DFT results

With HSEsol, we obtain for BaFe$_2$HfO$_6$ (P4/mmm, tetragonal) a highest spin moment of any atom of 3.900 μB.
With WC, we obtain for a sheet of BiSbSe$_3$ a computed E$_g$^dir of 1.027 eV.
Calculations on a sheet of TaWSe$_4$ (in-plane uniaxial ε = +2%, ⊥ shortest lattice translation, other dimensions kept constant) with DFT-PBEsol yield a DOS within ~0.2 eV of E$_F$ of 0.520 states/eV per atom.
Experiment gives Ag3SbS3 (pyrargyrite, R3c) at ambient pressure a band gap of 1.8 eV. With DFT-HSE06, we obtain for pyrargyrite silver thioantimonite (at p = 1 GPa) a computed band gap of 1.56 eV.
Calculations on ordered Hf$_{0.75}$Zr$_{0.25}$O$_2$ (Amm2, orthorhombic) (+2.25% shear deformation between [010] and [100]) with DFT-PBE yield a computed E$_g$^dir of 4.371 eV.
When unstrained Mn3SnN (perovskite, Pm-3m) is measured, the saturation moment per atom is 0.396 μB (ferromagnetic, per Mn atom). With LAK, we obtain for Mn3SnN (R-3m) (+1.5% biaxial strain in the (0001) plane, other dimensions held) a magnetic moment per atom of 0.00 μB/atom.
Experimentally, Te (P3221) has a volume of 34.00 Å³/atom (diffraction). With DFT-PBE, we obtain for trigonal tellurium (P3$_2$21, trigonal) a volume per atom of 34.9 Å³/atom.
When unstrained Al2O3 (θ, C2/m) is measured, the band gap is 7.4 eV. Calculations on theta-Al2O3 (C2/m) (+1.12% shear strain between [001] and [010]) with HSE06+D3(BJ) yield a computed band gap of 6.27 eV.
With MEAM (force field), we obtain for MnCoNi$_2$ (Pmmm, orthorhombic) (uniaxial strain ε = -2.4% along [100]) an elastic strain energy of 4.643 meV per atom and a uniaxial stress σ (positive in tension) of -5.684 GPa.
With DFT-PBEsol, we obtain for RbInH$_4$ (I$\bar{4}$m2, tetragonal) (lattice parameters set to RbGaH$_4$ values) (remark: doubtful) a mean NN distance of 1.940 angstrom and a mean In-site bond distance (CN = 4) of 1.760 angstrom.
Calculations on CuSn$_3$O$_4$ (P4mm, tetragonal) (+2% biaxial strain parallel to (001)) with rev-vdW-DF2 yield a DOS within ~0.2 eV of E$_F$ of 0.237 states/eV per atom, an elastic strain energy of 7.277 meV per atom and a direction-averaged in-plane stress σ$_{ip}$ (positive for tension) of 3.520 GPa.
Calculations on Co$_5$Cu (P$\bar{3}$m1, trigonal) (+1.6% biaxial strain parallel to (0001)) with MEAM (force field) yield a volume per atom of 11.4 Å³/atom.
With DFT-PBEsol, we obtain for Sr2TiSnO6 (P4/mmm) (at 5 GPa) a volume per atom of 12.3 Å³/atom.
When ScTe (P63/mmc) is measured, the volume is 24.71 Å³/atom (293 K, diffraction). Calculations on scandium monotelluride (P6$_3$/mmc, hexagonal) with DFT-r2SCAN yield a volume per atom of 25.5 Å³/atom.
Calculations on ordered Zr$_2$In$_{0.5}$Al$_{0.5}$N (P$\bar{6}$m2, hexagonal) (+2% biaxial strain parallel to (0001)) with DFT-PBEsol yield a cell parameter a of 3.311 angstrom, a c lattice constant of 14.32 angstrom, a density ρ of 6.532 g/cm^3, a mean NN distance of 2.459 angstrom, a distance from aluminum to the closest atom in its first coordination shell of 2.970 angstrom and a longest center-to-vertex distance in the Al coordination polyhedron of 3.311 angstrom.
Calculations on gallium(II) sulfide (P$\bar{6}$m2, hexagonal) (-1.5% biaxial strain parallel to (0001)) with PBE+D3(BJ) yield an out-of-plane strain ε$_⊥$ for the (0001) orientation of 0.760 %.
Calculations on ordered Hf$_{0.5}$Zr$_{0.5}$N (P$\bar{6}$m2, hexagonal) (+1.6% strain along [1$\bar{1}$00], no Poisson relaxation) with DFT-PBEsol yield a DOS within ~0.2 eV of E$_F$ of 0.256 states/eV per atom, an elastic strain energy of 4.611 meV per atom and a uniaxial stress σ (positive in tension) of 8.110 GPa.
With DFT-PBE, we obtain for YIn$_2$GaN$_4$ (Cm, monoclinic) (remark: without LO-TO splitting) an ω$_{max}$(Γ) of 605 1/cm.
As measured, unstrained MoCo2B4 (Immm) has a volume of 8.34 Å³/atom (diffraction). With vdW-DF-cx, we obtain for MoCo$_2$B$_4$ (Immm, orthorhombic) (-3% biaxial strain parallel to (010)) a volume per atom of 7.8 Å³/atom.
Calculations on V6GaGe (Pm-3) with DFT-PBE yield a computed band gap of 0.00 eV.
With DFT-PBE, we obtain for gallium arsenide (uniaxial strain ε = +0.8% along [110]) a frequency of the lowest Γ-point optical mode (negative values denote imaginary frequencies) of 247.8 1/cm.
Calculations on Sn3C2Ge (P3m1) with rev-vdW-DF2 yield a volume per atom of 20.0 Å³/atom.
With DFT-PBE, we obtain for Ge3Si (R-3m) (+3% biaxial strain in the (0001) plane) a computed band gap of 0.00 eV.
With DFT-PBEsol, we obtain for ordered Hf$_{0.5}$Ti$_{0.5}$O$_2$ (C2/m, monoclinic) (remark: doubtful) an orientationally averaged effective hole mass (harmonic average) of 1.899 m₀.
With DFT-PBE, we obtain for Zr$_3$Fe$_4$Si$_4$ (Immm, orthorhombic) a magnetic moment per atom of 0.00 μB/atom.
With DFT-PBE, we obtain for GeSi$_2$ (Imma, orthorhombic) (at p = 6 GPa) (remark: doubtful) an electron band mass of 0.30 m₀.
With DFT-PBEsol, we obtain for Al$_3$B$_5$N$_8$ (Cm, monoclinic) (uniaxial strain ε = +2% along [100]) an elastic strain energy of 4.551 meV per atom and a uniaxial stress σ (positive in tension) of 9.667 GPa.
Experiment gives MgGeN2 (Pna21) a band gap of 4.28 eV (film, optical transmittance). With AM05, we obtain for MgGeN2 (R-3m) (on the lattice of MgSnN2) a computed E$_g$^dir of 1.045 eV.
With rigid-ion Morse (force field), we obtain for magnesium oxide (R$\bar{3}$m, rhombohedral) (+0.5% biaxial strain parallel to (0001)) an elastic strain energy of 0.533 meV per atom and a direction-averaged in-plane stress σ$_{ip}$ (positive for tension) of 1.768 GPa.
Calculations on AlGaAs2 (P3m1) (on the lattice of AlGaP2) with RPBE yield an electron band mass of 0.11 m₀.
Calculations on ordered In$_{0.5}$Ga$_{0.5}$Se$_{0.75}$Te$_{0.25}$ (R3m, rhombohedral) with PBE+D3(BJ) yield a volume per atom of 28.0 Å³/atom.
Calculations on a sheet of SbVSe4 (-0.8% uniaxial strain in its plane, at right angles to a shortest lattice vector) with DFT (LDA) yield a magnetic moment per atom of 0.00 μB/atom.